tetragonal ZnRh3Cr2 (No. 123), (110) surface, 6.3 Å thick film by DFT-HSE06 → theoretical energy band gap 0.00 eV
tetragonal CdK2GeSe4 (No. 121), (100) surface, 4.0 Å thick film by DFT-PBEsol → IP 5.54 eV
triclinic Ni6Pt5 (No. 1), neutral antisite platinum on the nickel sublattice (site 5 of 6), in the nickel-rich limit, using a cell of 33 atoms by DFT-r2SCAN → defect formation energy 0.19 eV
monoclinic ordered Si0.5Ge0.5 (No. 11), neutral antisite germanium on the silicon sublattice (next to 3 Ge and 1 Si), supercell of 48 atoms by HSEsol → theoretical widest DOS gap near the Fermi level EF 0.975 eV, theoretical occupied-unoccupied gap 0.975 eV [experiment: Si0.5Ge0.5 (alloy, amorphous): optical gap 1.43 eV (film, hydrogenated a-Si,Ge:H, about 50 at.% Ge, magnetron sputtered, Tauc plot)]
monoclinic SnIn2Au6 (No. 12), (100) surface, 6.5 Å thick film by DFT-r2SCAN → density of states within about 0.2 eV of the Fermi energy 0.286 states/eV per atom
Co2NbMg, (110) film, thickness of about 11 Å, with substitution of the outermost Mg by In by DFT-HSE06 (remark: doubtful) → work function Φ 4.41 eV
tetragonal AlZn2Te4 (No. 111), manganese substitutional on zinc, 1 in every 8 substituted by DFT-r2SCAN → cell length c 5.762 Å, avg. dopant–NN distance (4 neighbors) 2.662 Å, volume change per atom 0.814 %
hexagonal Mo2TaCN2 (No. 187) by DFT-PBEsol → bulk modulus B 372 GPa
TiSn2TaS8, sheet by DFT-r2SCAN → density of states within about 0.4 eV of the Fermi energy 0.218 states/eV per atom
tetragonal AgLi2AsS4 (No. 121), (100) surface, 5.5 Å thick film by GAM → IP 5.95 eV
triclinic BiO2 (No. 2), scandium substitutional on bismuth (6-fold site), 1 in every 12 substituted by PET-OMat-S (machine-learned potential) → substitution energy E_sub -3.79 eV
monoclinic SnTiS3Se (No. 6), sheet, layer count 1 by PET-OMat-S+D3(BJ) (machine-learned potential) → formation energy -0.79 eV per atom
tetragonal Al5Cu2Ni2Co (No. 99), indium substitutional on aluminum (next to 6 Al, 4 Co and 4 Cu), 1 in every 20 substituted by DFT-PBEsol → substitution energy E_sub 1.44 eV
trigonal Cu2Ni (No. 164), (0001) surface, 6.1 Å thick film by DFT-HSE06 → work function Φ 4.77 eV
tetragonal MgKRbH4 (No. 107), neutral potassium self-interstitial, 63-atom cell, chemical potentials of the pure elements by DFT-PBEsol → defect formation energy 2.73 eV
Pd3Au3Cu2 (Immm) by PET-MAD-S 1.6 (machine-learned potential) → bulk modulus B 137 GPa
AgCuAl (P21/m) by MACE-MPA-0 (machine-learned potential) → atomic volume 14.8 Å³ per atom
monoclinic Zn3MgSSe3 (No. 8), (010) surface, 6.0 Å thick film by DFT (LDA) → E_vac − E_CBM 3.92 eV
monoclinic Sn6AuNi (No. 12) by DFT-r2SCAN → theoretical energy band gap 0.00 eV
cubic Cu3N (No. 221) by HSEsol → theoretical widest DOS gap near the Fermi level EF 0.853 eV, theoretical occupied-unoccupied gap 0.853 eV [experiment: optical gap 1.92 eV (anti-ReO3, UV-vis absorption)]
SnGeSSe3 (P3m1), Sb substituting for Sn (next to 3 S and 3 Se), 25% Sb by HSE06+D3(BJ) → theoretical occupied-unoccupied gap 0.000 eV
tetragonal AlMo4S8 (No. 119), (001) surface, 4.8 Å thick film by DFT-HSE06 → maximum site-projected spin moment 0.206 μ_B
trigonal Se, substitutional molybdenum impurity, x_Mo = 5.56% by DFT (LDA) → total magnetization of the cell 0.001 μ_B, maximum site-projected spin moment 0.000 μ_B
HfTa3Nb2N6 (P3m1), neutral Nb vacancy (site 2 of 2), 48-atom cell, from the pure elements by r2SCAN+SOC (remark: doubtful: it includes the strain energy of another functional's geometry) → defect formation energy 2.41 eV
trigonal Ba2H3Br (No. 164), oxygen substitutional on hydrogen (12-fold site), x_O = 3.7% by r2SCAN+D3(BJ) (remark: doubtful) → total magnetization of the cell 0.486 μ_B, maximum site-projected spin moment 0.059 μ_B
monoclinic SrBaAs4F16 (No. 12) by r2SCAN+D3(BJ) → calculated density 4.124 g/cm^3, nearest-neighbor distance averaged over all atoms 1.915 Å, unit cell dimension a 15.81 Å, length of lattice vector b 5.307 Å, cell length c 10.62 Å, lattice angle β of the conventional cell 131.5 deg
tetragonal Ru3Ti2Sc (No. 123), (101) surface, 11.7 Å thick film by DFT-PBEsol → density of states within about 0.2 eV of the Fermi energy 0.476 states/eV per atom
cubic Co4RhTa (No. 216), hafnium substitutional on tantalum, 1 in every 4 substituted by optB86b-vdW → density of states within about 0.4 eV of the Fermi energy 1.377 states/eV per atom, near-EF spin polarization -56.32 %, total magnetization of the cell 22.85 μ_B, maximum site-projected spin moment 1.390 μ_B
orthorhombic TlF (No. 57) by r2SCAN+rVV10 → unit cell dimension a 6.047 Å, length of lattice vector b 5.341 Å, cell length c 5.049 Å, calculated density 9.098 g/cm^3, nearest-neighbor distance averaged over all atoms 2.434 Å, mean layer spacing 6.047 Å [experiment: a = 6.096, b = 5.489, c = 5.183 Å (diffraction, on the paper's own axes), density 8.36 g/cm³ (orthorhombic)]
trigonal VTa2O6 (No. 162) by PBEsol+U (remark: doubtful) → electron effective mass 1.43 m_0
tetragonal Zn2Rh4TiGe (No. 123), lead substitutional on germanium, 1 in every 4 substituted by DFT-PBEsol → density of states within about 0.4 eV of the Fermi energy 0.362 states/eV per atom
Zr2ZnIn (I4/mmm), (100) surface, 10.8 Å film by DFT-r2SCAN → density of states within about 0.2 eV of the Fermi energy 0.955 states/eV per atom